Yb₆Ni₃Al₇O₂₄ (space group I-43d) was studied in r2SCAN+U (remark: the magnetic order is undecided), where its net spin moment equals 0.00 μB/atom.
LaMgCu (space group P-62m) was studied in DFT-PBE, where its crystallographic density Dx equals 5.22 g/cm³, its formation energy ΔEcp relative to the most competing phases equals -5 meV atom⁻¹, its crystal binding energy relative to isolated atoms equals 3.27 eV per atom and its DOS at EF equals 1.00 per eV per atom.
Within r2SCAN+rVV10, TlTe (space group I4/mcm) is found to have a theoretical Eg of 0.00 eV.
MgCoSi (space group Pnma) was studied in derived from the RPA on formation and cohesion (on PBEsol's orbitals), where its random-phase approximation (RPA) formation energy E_f normalized per Mg atom equals -1.00 eV.
delafossite CuNbN₂ was studied in DFT-HSE06, where its theoretical Eg equals 1.15 eV. When it is measured, the optical gap is 1.3 eV (optical absorption onset).
Within r2SCAN+U+rVV10, NbMoCl6 (space group C2) is found to have an atomic volume of 24.1 Å3/atom.
Within r2SCAN+rVV10, Pb₂AuBr₃F₂ (space group Cmcm) is found to have an atomic volume of 23.9 Å3/atom.
Within DFT-PBE, LaMn3Cr4O12 (space group Im-3) is found to have a net spin moment of 0.00 μB/atom.